Simulation summary

hexagonal NaCdAs (space group P-6m2) | GGA-PBEsol | lowest zone-center optical phonon frequency (negative if imaginary): 26.81 cm⁻¹
monoclinic K4Au4SeS3 (space group Pm) | GGA-PBEsol | average electron effective mass: 0.39 mₑ
BaSi2 (space group P6/mmm) | GGA-PBEsol | mean atomic volume: 24.2 Å^3/atom [measured: volume = 26.87 Å³/atom (diffraction)]
trigonal BaMnWO6 (space group P312) | HSE (remark: without LO-TO splitting) | highest Γ-point phonon frequency: 821 cm⁻¹